{"compound": "SnZnTi2", "space_group": "I4/mmm, tetragonal", "method": "r²SCAN+D3(BJ)", "volume [Å³ per atom]": 16.7}
{"compound": "In4AsPSb2", "space_group": "I-4, tetragonal", "method": "GAM", "volume [Å³ per atom]": 33.2}
{"compound": "Fe2Ni5", "space_group": "R-3m", "method": "EAM (force field)", "volume [Å³ per atom]": 11.1}
{"compound": "NiPd5GeSi2", "space_group": "Amm2, orthorhombic", "method": "r²SCAN+rVV10", "volume [Å³ per atom]": 13.8}
{"compound": "V2MgSr2O8", "space_group": "R-3m, rhombohedral", "method": "r2SCAN", "volume [Å³ per atom]": 13.4}
{"compound": "Cd2Sn2Se3Te", "space_group": "P4mm", "method": "r2SCAN", "volume [Å³ per atom]": 26.5}
{"compound": "Cu3Ag2Co2", "space_group": "C2/m, monoclinic", "method": "PBEsol", "volume [Å³ per atom]": 12.7}
{"compound": "CuCo6Ti5", "space_group": "Immm, orthorhombic", "method": "PBEsol", "volume [Å³ per atom]": 12.2}
{"compound": "rhombohedral barium bismuthate", "space_group": "R-3, rhombohedral", "method": "r2SCAN", "volume [Å³ per atom]": 16.6, "experimental value": "volume 16.52 Å³/atom (diffraction)"}
{"compound": "In2Ge", "space_group": "Fm-3m, cubic", "method": "PBEsol", "volume [Å³ per atom]": 25.9}
{"compound": "Cd2SeS", "space_group": "Pmc21, orthorhombic", "method": "r2SCAN", "volume [Å³ per atom]": 27.1}
{"compound": "PtTeSe4", "space_group": "P-1, triclinic", "method": "rVV10", "volume [Å³ per atom]": 24.7}
{"compound": "SnCuRhTi", "space_group": "F-43m, cubic", "method": "PBEsol", "volume [Å³ per atom]": 15.1}
{"compound": "CuYSe2", "space_group": "P3m1, trigonal", "method": "PBEsol", "volume [Å³ per atom]": 22.3}
{"compound": "GaAlInAs2Sb", "space_group": "P1, triclinic", "method": "r²SCAN+rVV10", "volume [Å³ per atom]": 26.3}
{"compound": "Rh5Cr", "space_group": "Amm2, orthorhombic", "method": "HSE06", "volume [Å³ per atom]": 13.1}
{"compound": "Pd6Y2Si", "space_group": "R-3m, rhombohedral", "method": "PET-MAD-S 1.6 (machine-learned potential)", "volume [Å³ per atom]": 17.5}
{"compound": "Ga4S3Te3", "space_group": "Cm, monoclinic", "method": "LDA", "volume [Å³ per atom]": 23.9}
{"compound": "Nb2TaTiN4", "space_group": "P4mm, tetragonal", "method": "r²SCAN+D3(BJ)-ATM", "volume [Å³ per atom]": 10.4}
{"compound": "Hf3Ti2NbCoSb2", "space_group": "Amm2", "method": "r²SCAN+rVV10", "volume [Å³ per atom]": 18.9}
{"compound": "Al2Ag2S3Te", "space_group": "C2, monoclinic", "method": "PET-MAD-S 1.6 (machine-learned potential)", "volume [Å³ per atom]": 23.3}
{"compound": "Bi2Ti", "space_group": "I4/mcm, tetragonal", "method": "r2SCAN", "volume [Å³ per atom]": 24.2}
{"compound": "Pb2IrCoNb2", "space_group": "P-4m2, tetragonal", "method": "MS2", "volume [Å³ per atom]": 19.2}
{"compound": "Co5PdNi6", "space_group": "Cmmm", "method": "PBEsol", "volume [Å³ per atom]": 10.8}